Calculated properties

Crystal	Space group	System	experiment	Method	Remark	Result
tetragonal HfO4Zr	P-4m2	+2.4% biaxial strain in the (001) plane, other dimensions held	-	DFT-PBE	-	energy relative to the unstrained cell 21.51 meV/atom; mean in-plane stress, positive in tension 12.26 GPa
w-BN	P63mc	+1.2% biaxial strain in the (0001) plane	unstrained BN (phase not stated): band gap = 6.0 eV (indirect)	hybrid DFT (HSE06)	-	calculated band gap 6.74 eV
La2NiTiS6	Fm-3m	-	-	DFT-PBEsol	-	energy of formation -1.40 eV/atom
orthorhombic IrMoO5	Amm2	+0.8% biaxial strain in the (001) plane	-	DFT-PBEsol	-	energy relative to the unstrained cell 2.636 meV/atom; mean in-plane stress, positive in tension 4.340 GPa
Mg2AsI	R3m	-	-	PBE+D3(BJ)	doubtful	static permittivity 9.9
PtTe2	P-3m1	-2% biaxial strain in the (10-10) plane	-	PBE+D3(BJ)	without LO-TO splitting	top optical phonon 176 cm-1
monoclinic IrSi4Ti3	Pm	+1% biaxial strain in the (001) plane, other dimensions held	-	DFT (r2SCAN)	-	calculated band gap 0.00 eV
monoclinic Ag2AsBiS4	C2/m	-	-	PBEsol+D3	doubtful: it includes the strain energy of another functional's geometry	energy of formation -0.30 eV/atom
orthorhombic Pb2SSe	Amm2	-	-	DFT-PBE	doubtful: it includes the strain energy of another functional's geometry	energy of formation -0.50 eV/atom
orthorhombic FeNa2O3	Cmc21	+0.5% biaxial strain in the (001) plane	-	LDA+U	-	calculated smallest direct gap 0.631 eV
rhombohedral Cs2O	R-3m	+3% uniaxial strain along [1-100]	unstrained Cs2O (R-3m): band gap = 2.0 eV	mBJ	-	calculated band gap 2.82 eV
β-quartz O2Si	-	-	O2Si (P42/mnm): optical gap = 8.75 eV (single crystal, 290 K, optical absorption threshold)	HSE06@PBE	-	calculated smallest direct gap 7.540 eV
tetragonal CoMn3Ni8	P4/mmm	-	-	MEAM (force field)	-	lowest optical phonon at the zone centre (negative if imaginary) 98.26 cm⁻¹
hexagonal Mo3Te3Tl	P63/m	-0.5% biaxial strain in the (10-10) plane	-	DFT-PBEsol	-	energy relative to the unstrained cell 0.565 meV/atom; mean in-plane stress, positive in tension -0.654 GPa
monoclinic FeLi2O6Si2	C2/c	-	-	PBE+U	-	net moment 0.36 μB/atom
trigonal Mg2SSe	P3m1	-	-	PBEsol+D3	-	volume 24.3 Å³/atom
MoWS4	P-6m2	+2% biaxial strain in the (0001) plane	-	optB88-vdW	-	volume 19.1 Å³/atom
orthorhombic In2N5Sc3	Immm	-	-	DFT-PBEsol	doubtful	mean electronic relative permittivity 9.505
orthorhombic Ba2O6ScTa	Pmm2	-	-	DFT-PBE	-	volume 14.4 Å³/atom
rhombohedral AsGaInSb	R3m	at 4 GPa	-	DFT-PBE	-	calculated band gap 0.00 eV
trigonal Mo4S5Se3	P3m1	+1% biaxial strain in the (0001) plane	-	DFT (LDA)	doubtful: the gap is so narrow that the bands may be inverted	mean electron mass 0.62 m_e
rhombohedral Mn3O6Te	R-3	-	volume = 12.11 Å³/atom (293 K, diffraction)	DFT-PBE	not the ground state	volume 12.5 Å³/atom
K2NaCl3	P-3m1	-	-	DFT-PBE	-	lowest optical phonon at the zone centre (negative if imaginary) 71.03 cm⁻¹; mean electronic relative permittivity 2.363; long-wavelength refractive index (mean over directions) 1.537; birefringence (extraordinary less ordinary index) 0.003
orthorhombic O8TiZr3	Amm2	at 4 GPa	-	SevenNet-0 (machine-learned potential)	-	volume 11.1 Å³/atom
cubic Rb3Sr	Pm-3m	-	-	DFT (LDA)	-	volume 68.1 Å³/atom
orthorhombic Al3Au2In	Fmm2	-	-	LAK	-	density of states within about 0.2 eV of the Fermi level 0.328 states/eV per atom
tetragonal In3P2Sb	I-4m2	-1.5% biaxial strain in the (110) plane, other dimensions held	-	DFT-PBE	-	lowest optical phonon at the zone centre (negative if imaginary) 37.88 cm⁻¹
rhombohedral CMoNNb	R3m	-	-	SevenNet-l3i5 (machine-learned potential)	without LO-TO splitting	top optical phonon 645 cm-1
orthorhombic O5Ta2	Cmmm	-	-	DFT-PBE	-	energy relative to the Pmm2 structure -43.19 meV/atom
Ge2ScGaTe5	P3m1	-	-	DFT (LDA)	-	density of states within about 0.2 eV of the Fermi level 0.403 states/eV per atom
alpha-LiAlO2	R-3m	-2.4% biaxial strain in the (0001) plane	-	rigid-ion Morse (force field)	-	energy relative to the unstrained cell 15.91 meV/atom; mean in-plane stress, positive in tension -13.94 GPa
GeO	-	sheet	-	HSEsol	-	ionization energy 6.32 eV